Computed values

Experimentally, BaAg2Sn2 (I4/mmm) has a volume of 26.26 Å³/atom (diffraction). Within r²SCAN, BaAg2Sn2 [I4/mmm] is found to have an atomic volume of 27 Å³/atom. Ta2N [P-31m] was studied in LDA, where its attenuation length at a wavelength of 30.4 nm from time-dependent DFT equals 7.7 nm, its attenuation length at a wavelength of 58.4 nm from time-dependent DFT equals 7.6 nm, its 30.4 nm reflectivity calculated with time-dependent DFT equals 2.61 % and its 58.4 nm reflectivity calculated with time-dependent DFT equals 24.3 %. Within r2SCAN+rVV10, K4S3Cl2 [#26] is found to have a magnetization M of 0.0 Bohr magnetons per atom. In experiments on RuSi (Pm-3m), the density is 8.5 g/cm³ (β, B2). B2 RuSi was studied in r²SCAN, where its density ρ equals 8.67 g/cm^3, its energy relative to competing phases equals 10 meV per atom, its cohesive energy (E_coh) equals 6.13 eV/atom and its DOS(EF) equals 0.12 per eV per atom. Hf2ReAg [#123] was studied in anisotropic Eliashberg theory in PBEsol, where its Tc obtained by solving the anisotropic Eliashberg equations equals 0.4 K. Within the Bethe-Salpeter equation (on r2SCAN's bands), Rh3SBr7 [#156] is found to have a total oscillator strength per unit volume of the lowest-energy bright exciton of 0.07 per nm³, an exciton singlet–triplet splitting of 277.2 meV, an oscillator strength of the first bright exciton along its strongest polarization direction of 0.1 per nm³, a BSE-calculated electron–hole binding energy of the lowest-lying spin-singlet exciton of 0.432 eV, an energy of the first bright exciton relative to the lowest singlet exciton of 352 meV and a splitting between the lowest singlet and the first non-dark singlet of 247 meV. Within DD-RSH-CAM with spin-orbit coupling, CaMgGe [P4/nmm] is found to have a computed Eg^dir − Eg (DD-RSH-CAM) of 0.08 eV. Nb2O2Cl3F [#5] was studied in an independent-particle absorption spectrum (r2SCAN+rVV10, shifted to HSE06's gap), where its birefringence (λ = 589 nm) equals 0.656, its index of refraction n for 589 nm light equals 2.35 and its computed absorption onset offset E_onset − Eg equals 0.30 eV.